First-principles data

* (110) LaSO surface (space group Cmce, No. 64), 5.4 Å thick: PBE mean distance to the nearest neighbour 2.166 Å, distance between the film's outermost nuclei 4.538 Å, shortest distance between two atoms 2.124 Å
* (110) AlSc2N3 surface (space group I4/mmm, No. 139), 4.4 Å thick: LDA electron affinity 2.94 eV
* (010) Zn5HgTe6 surface (space group Cm, No. 8), 19.5 Å thick: PBEsol+D3 ionization potential 5.12 eV
* CdHg4S5 (space group I-4m2), (100) surface, 6.4 Å film: PBE mean distance to the nearest neighbour 2.527 Å, distance between the film's outermost nuclei 4.548 Å, shortest distance between two atoms 2.488 Å
* (100) ordered GaP0.5As0.5 surface (space group C2/m, No. 12), 13.1 Å thick: GLLB-SC theoretical band gap 0.52 eV [experiment: bulk GaP0.5As0.5 (alloy, F-43m): band gap = 2.0 eV (300 K)]
* Li2CdSnGe2 (space group R3m), neutral Li vacancy (10-fold site), 24-atom cell: PBEsol mean outward shift of the defect site's first shell of neighbours -0.025 Å, largest shift of a host atom 0.082 Å
* Mg4Ca2AsN3 (space group Cm, No. 8), neutral V_As center, 50-atom supercell, referenced to the pure elements: MACE-MPA-0 (machine-learned potential) defect formation energy 2.09 eV
* (010) Si3GeSn2 surface (space group Imm2, No. 44), 8.3 Å layer with hydrogen surface passivation: PET-OMAD-S (machine-learned potential) surface energy relative to the bulk and H2 molecules 0.257 J/m²
* delta-tungsten mononitride (space group P-6m2, No. 187), Sb_W center, 25% Sb-doped: r2SCAN density of states within about 0.4 eV of the Fermi level 0.341 states/eV per atom
* (010) ZnSiPAs surface (space group Cc, No. 9), 3.9 Å thick: AM05 electron affinity 4.17 eV
* ZnO (zinc oxide), (10-10) surface, 5.7 Å thick: PBEsol surface energy 1.18 J/m²
* ZrTiSi2 (space group Pmc21), Hf substituting for Zr, 25% Hf: PBE density of states within about 0.4 eV of the Fermi level 0.380 states/eV per atom
* ordered WS1.25Se0.75 (space group P3m1, No. 156), Cl_S center (site 4 of 5), 1 out of 15: PBE+D3(BJ) lattice constant a 3.200 Å, lattice constant c 24.78 Å, mean distance from the doped site to its 3 nearest neighbours 2.539 Å, change in volume per atom 0.111 %
* LiO4I (space group I41/a, No. 88): LDA theoretical smallest direct gap 1.586 eV
* TiNbC2 (space group R-3m), (11-20) surface, 7.7 Å film: PBEsol mean distance to the nearest neighbour 2.109 Å, distance between the film's outermost nuclei 6.158 Å, shortest distance between two atoms 2.030 Å
* (0001) Pt2Si3 surface (space group P63/mmc, No. 194), 18.0 Å thick: PET-OMAD-S (machine-learned potential) surface energy 1.30 J/m²
* L12 FePd3, neutral V_Fe center, simulation box of 32 atoms: PBEsol mean outward shift of the defect site's first shell of neighbours 0.003 Å, largest shift of a host atom 0.003 Å
* ZrSiC2 (space group P3m1), neutral C vacancy (next to 1 Si and 3 Zr), 32-atom cell, from the pure elements: revPBE (remark: doubtful: it includes the strain energy of another functional's geometry) defect formation energy 1.02 eV
* orthorhombic chromium(II) iodide: LDA (remark: doubtful) net moment 1.33 μB per atom
* Mo7Ti (space group Cmmm, No. 65), Ta_Ti center, 1 out of 4: r2SCAN density of states within about 0.4 eV of the Fermi level 0.503 states/eV per atom
* (001) PtZrSi surface (space group Pnma, No. 62), 7.5 Å thick: LDA (remark: doubtful: it includes the strain energy of another functional's geometry) surface energy 2.82 J/m²
* GaInO3 (space group R-3): PBE0@PBE theoretical band gap 3.65 eV [experiment: GaInO3 (β-Ga2O3 type, C2/m): band gap = 3.3 eV (approximate)]
* (010) ordered Si0.25Ge0.75 surface (space group Imm2, No. 44), 6.5 Å layer with hydrogen surface passivation: optB86b-vdW electron affinity 3.86 eV
* (100) Cu5Pt surface (space group C2/m, No. 12), 15.7 Å thick: PBEsol surface energy 1.86 J/m²